At the PET-OMAD-S (machine-learned potential) level, berlinite-type gallium(III) phosphate (-1% uniaxial strain along [11-20]) shows a volume per atom of 12.9 Å^3/atom. Experimentally, unstrained GaPO4 (P3121) has a volume of 12.74 Å³/atom (293 K, diffraction). At the SevenNet-l3i5+D3(BJ) (machine-learned potential) level, CrBr<sub>2</sub> (chromous bromide) (space group P-1) (+1% biaxial strain in the (001) plane) shows a volume per atom of 26.3 Å^3/atom. At the DFT-PBE level, Sc3GaO6 (space group R3) shows a volume per atom of 11.5 Å^3/atom. According to DFT (LDA), ReO3-type tungstia has a volume per atom of 13.5 Å^3/atom. In experiments on WO3 (P21/c), the volume is 13.24 Å³/atom (diffraction). According to DFT-PBEsol, TaTiV2O8 (space group Cm) has a volume per atom of 12.0 Å^3/atom. According to EAM (force field), MoAl<sub>2</sub> (space group Fm-3m) has a volume per atom of 21.2 Å^3/atom. According to PET-MAD-S 1.6 (machine-learned potential), GeTaCSn (space group P3m1) (at 4 GPa) has a volume per atom of 18.8 Å^3/atom. According to GFN1-xTB (tight binding), SnC11 (space group P-6m2) has a volume per atom of 11.1 Å^3/atom. According to DFT (LDA), PbZnTe2 (space group I4/mcm) (at 8 GPa) has a volume per atom of 23.8 Å^3/atom. At the DFT-PBEsol level, CaIn2 (space group P63/mmc) shows a volume per atom of 26.1 Å^3/atom. According to DFT-PBE, YAlN<sub>2</sub> (space group R-3m) has a volume per atom of 11.6 Å^3/atom. At the EAM (force field) level, Co<sub>2</sub>PtPd (space group P4mm) shows a volume per atom of 13.0 Å^3/atom. At the DFT-PBEsol level, BaPbHfZrO<sub>6</sub> (space group Pmmm) (+3% biaxial strain in the (001) plane) shows a volume per atom of 14.8 Å^3/atom. At the DFT-PBEsol level, Fe2RuCd (space group Fm-3m) shows a volume per atom of 13.9 Å^3/atom. According to DFT-PBEsol, Rb<sub>2</sub>MnF<sub>4</sub> (dirubidium manganese tetrafluoride) (space group I4/mmm) has a volume per atom of 17.4 Å^3/atom. At the r²SCAN+rVV10 level, BN (boron nitride) (space group Fmm2) (+1.2% biaxial strain in the (010) plane) shows a volume per atom of 9.1 Å^3/atom. As measured, unstrained BN (F-43m) has a volume of 5.91 Å³/atom (diffraction). According to DFT-PBE, SnTiN2 (space group R-3m) has a volume per atom of 12.5 Å^3/atom. At the PET-OMAD-S (machine-learned potential) level, Hf5Nb2N7 (space group C2/m) shows a volume per atom of 11.2 Å^3/atom. At the EAM (force field) level, Co<sub>2</sub>PtNi<sub>2</sub> (space group R3m) (-1.2% biaxial strain in the (0001) plane) shows a volume per atom of 11.6 Å^3/atom. At the DFT-PBEsol level, Sm<sub>2</sub>O<sub>2</sub>Te (space group I4/mmm) shows a volume per atom of 19.8 Å^3/atom. As measured, it has a volume of 20.23 Å³/atom (diffraction). At the DFT (r2SCAN) level, cubic zirconium(III) nitride shows a volume per atom of 12.0 Å^3/atom. In the lab, ZrN (Fm-3m) shows a volume of 11.99 Å³/atom (diffraction). At the DFT-PBE level, HfNbC<sub>2</sub> (space group P4/mmm) shows a volume per atom of 11.9 Å^3/atom. At the PET-OMat-S (machine-learned potential) level, Sc2YAlN4 (space group C2/m) shows a volume per atom of 11.7 Å^3/atom. According to DFT-PBE, cuprite (red copper oxide) (-1.5% uniaxial strain along [111]) has a volume per atom of 13.3 Å^3/atom. In the lab, unstrained Cu2O (Pn-3m) shows a volume of 12.97 Å³/atom (diffraction). At the PET-OMat-S (machine-learned potential) level, Si<sub>8</sub>C<sub>7</sub>Ge (space group Pm) (+2.25% uniaxial strain along [001]) shows a volume per atom of 11.7 Å^3/atom. According to DFT-PBE, Sc<sub>2</sub>GaN<sub>3</sub> (space group Cm) has a volume per atom of 13.0 Å^3/atom. According to PBE+U, V<sub>4</sub>AuO<sub>10</sub> (space group C2/m) has a volume per atom of 12.3 Å^3/atom. At the DFT (LDA) level, CuO (space group P63/mmc) (+1% biaxial strain in the (0001) plane) (remark: doubtful: it relaxed to a cell whose proportions differ from the given one's by over 8%) shows a volume per atom of 11.1 Å^3/atom. In experiments on unstrained CuO (C2/c), the volume is 10.13 Å³/atom (diffraction). According to DFT (r2SCAN), MgTaNbO<sub>6</sub> (space group P-42<sub>1</sub>m) (-2.4% uniaxial strain along [001]) has a volume per atom of 11.3 Å^3/atom. According to SevenNet-0 (machine-learned potential), Fe<sub>3</sub>Co<sub>3</sub>S<sub>8</sub> (space group R-3m) (-1.5% biaxial strain in the (0001) plane) has a volume per atom of 14.6 Å^3/atom. According to GFN1-xTB (tight binding), In2GaAlP4 (space group P-4m2) (-0.5% biaxial strain in the (001) plane) has a volume per atom of 23.7 Å^3/atom. At the r²SCAN+D3(BJ) level, ordered In<sub>0.5</sub>Ga<sub>0.5</sub>Se<sub>0.75</sub>Te<sub>0.25</sub> (space group P3m1) shows a volume per atom of 28.4 Å^3/atom.